Computed values

Calculations on fluorite-type mercury(II) fluoride (-2.4% uniaxial strain along [111]) with GW (G0W0@PBE) yield a calculated minimum direct energy gap of 2.579 eV.
Calculations on cristobalite-like boron phosphate with HSE06@PBE yield a calculated minimum direct energy gap of 9.792 eV.
With r2SCAN, we obtain for BN (F-43m) (at 4 GPa) a calculated minimum direct energy gap of 9.630 eV. In the lab, BN (hexagonal (layered), P63/mmc) shows a smallest direct gap of 6.42 eV (film, 300 K, photocurrent excitation spectroscopy).
Calculations on wurtzite ZnS (P63mc) (+1% biaxial strain in the (0001) plane) with HSE06 yield a calculated minimum direct energy gap of 3.527 eV. Experimentally, unstrained ZnS (2H, P63mc) has a band gap of 3.91 eV (2 K, gap at Gamma).
With PBEsol, we obtain for ScInN₂ (P4/mmm, #123) (+2.4% shear strain between [001] and [110]) a calculated minimum direct energy gap of 0.887 eV.
With HSE06, we obtain for half-Heusler ScNiSb (F-43m) (+2.25% biaxial strain in the (001) plane, other dimensions held) a calculated minimum direct energy gap of 1.578 eV.
Calculations on NaNCO (R3m, #160) (at 4 GPa) with PBE yield a calculated minimum direct energy gap of 4.826 eV.
Calculations on GaBP2 (R3m) (+1.5% uniaxial strain along [11-20]) with PBEsol yield a calculated minimum direct energy gap of 1.080 eV.
With HSE06, we obtain for beryllia (P4₂/mnm, #136) (+0.75% shear strain between [100] and [001]) a calculated minimum direct energy gap of 9.141 eV. Experiment gives unstrained BeO (P63mc) a band gap of 10.4 eV.
Calculations on rock salt lead(II) telluride (Fm3̄m, #225) with HSE06 yield a calculated minimum direct energy gap of 1.101 eV. Measurements on it find a smallest direct gap of 0.32 eV (rocksalt, 300 K, direct).
Calculations on fluoroperovskite cesium calcium fluoride with r²SCAN+rVV10 yield a calculated minimum direct energy gap of 8.018 eV.
With PBEsol, we obtain for LiBGeO4 (I-4) (+0.8% biaxial strain in the (001) plane) a calculated minimum direct energy gap of 4.936 eV.
Calculations on potassium bromate (R3m, #160) with HSE06@PBE yield a calculated minimum direct energy gap of 4.862 eV.
With PBE, we obtain for alpha-quartz beryllium fluoride a calculated minimum direct energy gap of 8.763 eV.
Calculations on delafossite CuRhO2 (R-3m) (+1.6% biaxial strain in the (0001) plane) with HSE06 yield a calculated minimum direct energy gap of 3.051 eV.
Calculations on sodium azide (R3̄m, #166) (+3% uniaxial strain along [0001]) with HSE06@PBE yield a calculated minimum direct energy gap of 5.608 eV.
Calculations on delafossite silver indium oxide (+4.5% biaxial strain in the (0001) plane) with r2SCAN yield a calculated minimum direct energy gap of 1.504 eV. Measurements on unstrained AgInO2 (3-layer polytype, R-3m) find a smallest direct gap of 3.0 eV (powder, diffuse reflectance).
With HSE06@PBE, we obtain for antifluorite potassium selenide a calculated minimum direct energy gap of 3.070 eV.
With WC, we obtain for silver copper sulfide (Cmcm, #63) (remark: doubtful: the gap is so narrow that the bands may be crossed or inverted) a calculated minimum direct energy gap of 0.304 eV. Experiment gives AgCuS (room-temperature orthorhombic (beta), Cmc21) a band gap of 0.9 eV (optical diffuse reflectance).
With PBE+D3(BJ), we obtain for cubic strontium chloride (-1% biaxial strain in the (110) plane) a calculated minimum direct energy gap of 5.540 eV. Experiment gives unstrained SrCl2 (Fm-3m) a band gap of 7.5 eV.
With SCAN, we obtain for table salt (at 8 GPa) a calculated minimum direct energy gap of 7.001 eV. In the lab, NaCl (Fm-3m) at ambient pressure shows a band gap of 8.7 eV (single crystal, direct).
Calculations on gallium(III) phosphide (-2.25% biaxial strain in the (001) plane, other dimensions held) with r2SCAN yield a calculated minimum direct energy gap of 2.646 eV. When unstrained GaP (F-43m) is measured, the smallest direct gap is 2.78 eV (298 K, at zone centre).
With GW (G0W0@PBE), we obtain for K₂Pt (Fm3̄m, #225) a calculated minimum direct energy gap of 2.523 eV.
With GLLB-SC, we obtain for rock-salt CsF (Fm-3m) (at 4 GPa) a calculated minimum direct energy gap of 10.19 eV.